First-principles data

SevenNet-0 (machine-learned potential) run on Au3BaNi2 (#191) finished: atomic volume = 19.5 Å3/atom
GGA-PBEsol run on Ca3SeTe2 (P-3m1), on the lattice of Ca3STe2 finished: B_0 = 51 GPa
r²SCAN run on KCO2H (Cmcm) finished: E_form = -1.40 eV per atom; vs measured: formation enthalpy = -679.7 kJ/mol (298.15 K, critically evaluated thermochemical data)
r²SCAN run on NiO4V (#74), biaxial ε_∥ = +1.2%, (001) plane finished: net magnetization = 0.17 Bohr magnetons per atom
TM run on AmBrO, nanosheet, ε_biax = +0.75% in plane (remark: doubtful) finished: N(E) within ~0.2 eV of E_F = 1.364 states/eV per atom, spin polarization near E_F = 100 %
r²SCAN run on Ag5Na7O16Sb4 (#3) finished: atomic volume = 13.1 Å3/atom
LDA run on GeMoSe3Te (#6) finished: E_form = -0.15 eV per atom
HSE run on Mg5ZnSe3Te3 (P3m1) finished: unit-cell parameter a = 4.354 Å, unit-cell parameter c = 21.27 Å, calculated density = 3.835 g/cm3, average nearest-neighbor distance ⟨d_NN⟩ = 2.603 Å, d_min(Zn–first shell) = 2.476 Å, maximum first-shell Zn–neighbour separation r_max = 2.672 Å
GGA-PBEsol run on BaZrO3 (I4/mcm) finished: atomic volume = 14.6 Å3/atom; vs measured: BaZrO3 (Pm-3m): volume = 14.73 Å³/atom (diffraction)
HSE run on Pb3Sn2Te6Zn (#12) finished: calculated smallest direct gap = 0.791 eV
r²SCAN run on anticotunnite Li2O finished: hole eff. mass (directional harmonic avg.) = 1.566 m_0
r²SCAN run on BMg3N3 (#123), biaxial ε_∥ = -2%, (001) plane finished: calculated smallest direct gap = 1.027 eV
r²SCAN run on In3P2Sb (I4/mmm) finished: unit-cell parameter a = 4.060 Å, unit-cell parameter c = 17.03 Å, calculated density = 6.247 g/cm3, average nearest-neighbor distance ⟨d_NN⟩ = 2.729 Å, d_min(Sb–first shell) = 2.871 Å, maximum first-shell Sb–neighbour separation r_max = 3.003 Å
optB88-vdW run on Br4CuIn (#12) finished: shear modulus (VRH average) = 9.49 GPa, modulus of elasticity (Hill average) = 24.92 GPa, Poisson's ratio ν_H in the Hill approximation = 0.312
MS-PBEl run on FeMnPtAu5 (Pmm2) finished: net magnetization = 0.94 Bohr magnetons per atom
HSE06+D3 run on CH6BF4N3 (#160), at p = 2 GPa finished: CBM effective mass = 2.01 m_0
r²SCAN run on Ta5W3 (#155), uniaxially strained by +2% along [0001] finished: N(E) within ~0.2 eV of E_F = 1.017 states/eV per atom
r²SCAN run on ordered Mg0.4Zn0.6S0.4Se0.6 (#44) finished: CBM effective mass = 0.19 m_0
non-SCC DFTB+LJ (tight binding) run on Chevrel-phase Mo3S4, uniaxially strained by -2.25% along [1-100] (remark: doubtful: the cell isn't fully relaxed) finished: atomic volume = 21.4 Å3/atom; vs measured: unstrained Mo3S4 (R-3): volume = 18.99 Å³/atom (diffraction)
SG4 run on Hg2S4Si (#121) finished: Debye temperature derived from elastic moduli = 187.5 K
rev-vdW-DF2 run on In2MgSe4 (#82) finished: E_form = -0.73 eV per atom
TM run on BaNbO8P2 (#164), applied [0001]–[1-100] shear of +2.25% (remark: doubtful: a missing or small moment may come from starting with too little spin, or none) finished: N(E) within ~0.4 eV of E_F = 0.380 states/eV per atom
BEEF-vdW run on pyrite-type PdSe2 finished: shear modulus (VRH average) = 14.03 GPa, modulus of elasticity (Hill average) = 39.55 GPa, c11 = 82.18 GPa, c12 = 68.57 GPa, c44 = 22.68 GPa, Poisson's ratio ν_H in the Hill approximation = 0.410
GGA-PBEsol run on ORa (#186) finished: shear modulus (VRH average) = 6.45 GPa, modulus of elasticity (Hill average) = 18.31 GPa, ΔE relative to the B1 phase = 35.25 meV per atom, Poisson's ratio ν_H in the Hill approximation = 0.419, polycrystalline longitudinal sound velocity = 2.518 km s⁻¹
revTPSS run on CoRhSi2Sr2 (#115) (remark: doubtful: it includes the strain energy of another functional's geometry) finished: E_form = -0.61 eV per atom
CHGNet 0.3.0 (machine-learned potential) run on BaCd2Ge2Li2 (#166), uniaxially strained by +1% along [1-100] finished: ΔE vs. the undeformed cell = 0.162 meV per atom, stress along the uniaxial loading direction (positive for tension) = 0.225 GPa
r²SCAN run on MgOSc2 (#166) finished: unit-cell parameter a = 3.229 Å, unit-cell parameter c = 22.92 Å, calculated density = 3.135 g/cm3, average nearest-neighbor distance ⟨d_NN⟩ = 2.468 Å
LDA run on WCoFe6 (Fmmm) (remark: doubtful) finished: E_form = -0.03 eV per atom
LDA run on ScSeY (#129), +1.6% (001) biaxial strain, out-of-plane dimension fixed finished: N(E) within ~0.2 eV of E_F = 0.903 states/eV per atom
PET-OMat-S (machine-learned potential) run on BiCd4P2Rb (#166) finished: B_0 = 30 GPa
MACE-MPA-0 (machine-learned potential) run on Pd7Sn (Fm-3m) finished: wavenumber of the lowest-lying optical phonon at the Brillouin zone centre (negative if imaginary) = 65.58 cm-1
HSE run on O6PSbZn2 (#63) finished: calculated electronic band gap = 4.50 eV